Calculations on D0a TiCu<sub>3</sub> (-0.5% uniaxial strain along [100]) with EAM (force field) (remark: without LO-TO splitting) yield an ω<sub>max</sub>(Γ) of 288 cm⁻¹.
Calculations on hexagonal ZnO (P6<sub>3</sub>mc, No. 186) (+1% biaxial strain in the (11-20) plane) with HSE (remark: without LO-TO splitting) yield an ω<sub>max</sub>(Γ) of 573 cm⁻¹.
Calculations on trigonal Mg<sub>2</sub>Hg<sub>4</sub>Se<sub>5</sub>Te (P3m1, No. 156) (on the lattice of Mg2Cd4Se5Te) with GGA-PBEsol (remark: without LO-TO splitting) yield an ω<sub>max</sub>(Γ) of 285 cm⁻¹.
Calculations on tetragonal TaCoGe (P4/nmm, No. 129) with GGA-PBEsol (remark: without LO-TO splitting) yield an ω<sub>max</sub>(Γ) of 323 cm⁻¹.
Calculations on MgHgZn2Se4 (P-4m2) (-3% biaxial strain in the (001) plane) with HSE (remark: without LO-TO splitting) yield an ω<sub>max</sub>(Γ) of 335 cm⁻¹.
Calculations on tetragonal Hf<sub>5</sub>GaN<sub>4</sub> (I4/m, No. 87) (at 6 GPa) with PET-MAD-S 1.6 (machine-learned potential) (remark: without LO-TO splitting) yield an ω<sub>max</sub>(Γ) of 528 cm⁻¹.
Calculations on trigonal W<sub>3</sub>VSi<sub>2</sub>C<sub>6</sub> (P3m1, No. 156) with r²SCAN (remark: without LO-TO splitting) yield an ω<sub>max</sub>(Γ) of 771 cm⁻¹.
With r²SCAN, we obtain for Na2NiZnO4 (P2/m) (+2.4% uniaxial strain along [100], other dimensions held) (remark: without LO-TO splitting) an ω<sub>max</sub>(Γ) of 558 cm⁻¹.
Calculations on Rb2ZnGeSe4 (I-42m) (-3% biaxial strain in the (100) plane) with GGA-PBEsol (remark: without LO-TO splitting) yield an ω<sub>max</sub>(Γ) of 284 cm⁻¹.
Calculations on rhombohedral EuSnSeTe (R-3m, No. 166) with PET-OMat-S (machine-learned potential) (remark: without LO-TO splitting) yield an ω<sub>max</sub>(Γ) of 139 cm⁻¹.
Calculations on cubic Rb<sub>3</sub>TeF (Pm-3m, No. 221) (+3% biaxial strain in the (001) plane, other dimensions held) with r²SCAN (remark: without LO-TO splitting) yield an ω<sub>max</sub>(Γ) of 189 cm⁻¹.
Calculations on monoclinic Ge<sub>6</sub>Se<sub>2</sub>Te<sub>3</sub>S (C2, No. 5) (on the lattice of Sn6Se2Te3S) with SevenNet-l3i5 (machine-learned potential) (remark: without LO-TO splitting) yield an ω<sub>max</sub>(Γ) of 278 cm⁻¹.
Calculations on trigonal Sn<sub>2</sub>GeSTe<sub>2</sub> (P3m1, No. 156) (at 4 GPa) with GGA-PBEsol (remark: without LO-TO splitting) yield an ω<sub>max</sub>(Γ) of 206 cm⁻¹.
Calculations on tetragonal BaPtZn<sub>3</sub> (I4mm, No. 107) with PET-OMAD-S (machine-learned potential) (remark: without LO-TO splitting) yield an ω<sub>max</sub>(Γ) of 164 cm⁻¹.
With GGA-PBEsol, we obtain for triclinic CsTlCu<sub>2</sub>Br<sub>3</sub>Cl (P1, No. 1) (-2.4% biaxial strain in the (001) plane) (remark: without LO-TO splitting) an ω<sub>max</sub>(Γ) of 360 cm⁻¹.
With GGA-PBEsol, we obtain for monoclinic Na<sub>2</sub>CrOCl<sub>5</sub> (Cm, No. 8) (remark: without LO-TO splitting) an ω<sub>max</sub>(Γ) of 1007 cm⁻¹.
With HSE, we obtain for ZrAgZnIn (P4mm) (remark: without LO-TO splitting) an ω<sub>max</sub>(Γ) of 183 cm⁻¹.
Calculations on Ti₂SiPTe₂ (P4̄m2) (at the lattice parameters of Hf₂SiPTe₂) with r2SCAN+D3(BJ) (remark: doubtful; without LO-TO splitting) yield an ω<sub>max</sub>(Γ) of 373 cm⁻¹.
Calculations on tetragonal ordered In<sub>0.5</sub>Ga<sub>0.5</sub>S (I4/mcm, No. 140) with GGA-PBEsol (remark: without LO-TO splitting) yield an ω<sub>max</sub>(Γ) of 386 cm⁻¹.
Calculations on monoclinic RbCdIrBr<sub>4</sub>Cl<sub>2</sub> (C2, No. 5) (+2.4% biaxial strain in the (100) plane) with r²SCAN (remark: without LO-TO splitting) yield an ω<sub>max</sub>(Γ) of 309 cm⁻¹.
Calculations on NbCoNiSi2 (I-4m2) with HSE (remark: doubtful; without LO-TO splitting) yield an ω<sub>max</sub>(Γ) of 550 cm⁻¹.
With r²SCAN, we obtain for hexagonal HgS (P6<sub>3</sub>mc, No. 186) (remark: without LO-TO splitting) an ω<sub>max</sub>(Γ) of 283 cm⁻¹. Experiment gives HgS (cinnabar, P3121) a highest zone-centre phonon of 347.6 cm⁻¹ (powder, Raman spectroscopy).
Calculations on trigonal YSc<sub>3</sub>In<sub>2</sub>N<sub>6</sub> (P3m1, No. 156) with HISS (remark: without LO-TO splitting) yield an ω<sub>max</sub>(Γ) of 688 cm⁻¹.
Calculations on RbTaO3 (Pm-3m) (on the lattice of KTaO3) with LDA (remark: without LO-TO splitting) yield an ω<sub>max</sub>(Γ) of 550 cm⁻¹.